Computed values

According to PBE, monoclinic iron cobalt selenide (FeCo2Se4) in #12 has a lattice constant a of 12.24 Å, a b lattice parameter of 3.542 Å, a c-axis lattice parameter of 6.208 Å, a mass per unit volume of 6.980 g/cc, an average nearest-neighbor distance of 2.388 Å and a cell angle beta (conventional cell) of 120.1 °.

According to PBEsol, cubic zirconium platinum silicide (ZrPtSi) in #216 has a cell volume per atom of 18.6 Å³/atom. Experiment gives ZrPtSi (Pnma) a volume of 16.17 Å³/atom (295 K, diffraction).

At the PBE level, 4H-strontium manganese trioxide in #194 (-4.5% biaxial strain parallel to (0001)) (remark: not the ground state) shows a lattice constant a of 5.257 Å, a c-axis lattice parameter of 9.409 Å, a mass per unit volume of 5.620 g/cc, an average nearest-neighbor distance of 2.033 Å, a minimum first-shell coordination distance d_min of O of 1.869 Å and a distance from O to its farthest first-shell neighbor of 1.907 Å. In experiments on unstrained SrMnO3 (4H, P63/mmc), a = 5.443, c = 9.07 Å.

At the PBE level, a sheet of SnPtS2Se2 (+1.6% biaxial strain in its plane) shows a calculated direct gap E_g,dir of 1.220 eV.

At the MACE-MPA-0 (machine-learned potential) level, orthorhombic ordered Zr0.75Ti0.25O2 in #25 shows a formation energy per atom of -3.36 eV/atom.

At the PET-OMat-S (machine-learned potential) level, rhombohedral Y3Pt4 intermetallic in #148 shows a bulk modulus of 111 GPa.

According to LAK, trigonal ZrSiC2 in #156 (remark: doubtful: it includes the strain energy of another functional's geometry) has a formation energy per atom of -0.13 eV/atom.

At the r2SCAN level, cubic cerium hexaboride in #221 shows a magnetic moment of 0.15 Bohr magnetons per atom.

At the PBEsol level, rhombohedral Mg2TiSiO6 in #146 shows a Debye temperature derived from elastic moduli of 799.9 K.

At the PBEsol level, pyrite-type stannic oxide shows a polycrystalline P-wave velocity of 6.865 km s⁻¹, a polycrystalline transverse sound velocity of 3.756 km s⁻¹ and a Debye temperature derived from elastic moduli of 557.8 K. When SnO2 (P42/mnm) is measured, the Debye temperature is 570 K. When SnO2 (rutile, P42/mnm) is measured, the longitudinal speed of sound is 7.062 km/s (298 K, Hill average from single-crystal constants, ultrasonic pulse) and the transverse speed of sound is 3.84 km/s.

At the PBEsol level, tetragonal strontium manganese antimonide (SrMnSb2) in #119 (under 8 GPa pressure) shows a magnetic moment of 0.00 Bohr magnetons per atom.

According to HSE06, ZnTe in F-43m (+1.6% biaxial strain in the (001) plane) has a calculated band gap E_g of 1.81 eV. Measurements on unstrained ZnTe (cubic, F-43m) find a band gap of 2.26 eV (300 K).